DFT results

* sodium manganese arsenide NaMnAs in No. 129: TASK (remark: not the ground state) net moment 1.4 μB/atom
* Fe2Pd8Ni intermetallic in No. 12: DFT (PBEsol) net moment 0.9 μB/atom
* KLiMnO2 in C2/m, spins ferromagnetic: HISS net moment 1.0 μB/atom
* manganese cobalt silicide Mn2Co3Si in No. 194: SCAN net moment 2.0 μB/atom
* USn3 intermetallic in No. 123: DFT (PBEsol) net moment 0.0 μB/atom
* Cs2KTiF6 in Fm-3m, -1.5% biaxial strain in the (111) plane: MS-PBEl net moment 0.1 μB/atom
* IrRh2Fe3Pt2 intermetallic in No. 69: DFT (r2SCAN) net moment 1.4 μB/atom
* Co4Au5 intermetallic in No. 139, antiferromagnetic order between adjacent (001) planes: SCAN+rVV10 net moment 0.0 μB/atom
* manganese iron arsenide Mn2FeAs in No. 216, +1% strain along [111], no Poisson relaxation: DFT (PBEsol) net moment 0.8 μB/atom
* VW3S6Se2 in No. 156, 1 GPa: DFT (LDA) net moment 0.1 μB/atom
* VPt7 intermetallic in No. 225, 4 GPa: optPBE-vdW (remark: doubtful) net moment 0.2 μB/atom
* molybdenum zirconium titanium oxide MoZrTi2O8 in No. 89: hybrid DFT (HSE06) net moment 0.2 μB/atom
* cobalt iron gallium silicide Co8Fe4GaSi3 in No. 221: DFT (r2SCAN) net moment 1.4 μB/atom
* H4Pb2CuO4Br2 in No. 99: DFT (r2SCAN) net moment 0.1 μB/atom
* RuCo5Cu2 in P-6m2: DFT (r2SCAN) net moment 1.2 μB/atom
* Rh4Co5 in I4/mmm: DFT (PBEsol) net moment 1.0 μB/atom
* rubidium magnesium chromium chloride RbMgCrCl6 in No. 149, antiferromagnetic order between adjacent (10-11) planes: DFT (PBEsol) net moment 0.0 μB/atom
* NaFeH3 in P63/mmc, spins up-up-down-down: DFT (PBEsol) net moment 0.0 μB/atom
* magnesium vanadium oxide Mg4VO5 in No. 87, parallel spins: PBE0-1/3 net moment 0.3 μB/atom
* CrPt intermetallic in No. 123, -2% [001] uniaxial strain: mBEEF net moment 0.0 μB/atom
* CoBa2B2O6 in No. 166, (0001)-plane biaxial strain: +1.2%: HSEsol net moment 0.3 μB/atom
* VMnFeGa intermetallic in No. 216: DFT (PBEsol) net moment 0.2 μB/atom; vs experimental value: VMnFeGa (alloy, disordered L2_1-type Heusler, Fe/Mn mixed 50:50, Fm-3m): saturation moment per atom 0.23 μB (5 K, isothermal magnetization)
* MnFe2CoNi in Fmm2, +2% uniaxial strain along [010]: vdW-DF2 net moment 1.4 μB/atom
* Pt3Ni5 in R-3m, at 2.5 GPa: MS-B86bl net moment 0.6 μB/atom
* lithium manganese copper oxide Li14MnCuO9 in No. 143: hybrid DFT (HSE06) net moment 0.2 μB/atom
* Ba2CuSi2O7 in P-421m, at 2 GPa: r2SCAN+rVV10 net moment 0.1 μB/atom
* VBaAs2O8 in No. 12, (001)-plane biaxial strain: +1%: hybrid DFT (HSE06) net moment 0.1 μB/atom
* iron cobalt silicide FeCo2Si in No. 123: PBEsol+SOC net moment 1.3 μB/atom; vs experimental value: FeCo2Si (L2_1 Heusler, Fm-3m): saturation moment per atom 1.492 μB (5 K, SQUID magnetometry)
* MnFe3Co3Pt intermetallic in No. 99, (001)-plane biaxial strain: -1%: DFT (PBEsol) (remark: not the ground state) net moment 1.9 μB/atom
* HfTiZr4Ga4 in P4/m: HISS net moment 0.4 μB/atom
* Mn3FeV2Al2 intermetallic in No. 69: DFT (r2SCAN) (remark: doubtful) net moment 0.9 μB/atom
* Rb2AgHoF6 in P4/mcc: hybrid DFT (HSE06) net moment 0.4 μB/atom